DFT results

[r2SCAN+rVV10] LuNi2Sb2Y (#115): cell volume per atom = 20.4 Å^3/atom
[HSE06] ScPdNiIn (F-43m): minimum optical phonon frequency ω_min at the Γ point (imaginary modes negative) = 95.77 1/cm
[r2SCAN+D3(BJ)] Ag2Nb5O16Ta (#1): theoretical minimum direct band gap = 2.159 eV
[LDA] InN2Sc (#25): effective mass of electrons = 0.36 mₑ
[HISS] geversite (platinum diantimonide): cell volume per atom = 22.3 Å^3/atom; vs measured: volume 22.28 Å³/atom (diffraction)
[r2SCAN] Al3InP2Sb2 (#5), using the InGa3P2Sb2 cell parameters: theoretical minimum direct band gap = 1.574 eV
[optB88-vdW] PbSe2 (I4/mcm), -0.75% uniaxial strain along [100] (remark: without LO-TO splitting): maximum zone-center phonon frequency (no LO-TO splitting) = 246 1/cm
[HSE06] MgNOSc (#123), at p = 12 GPa: theoretical minimum direct band gap = 1.923 eV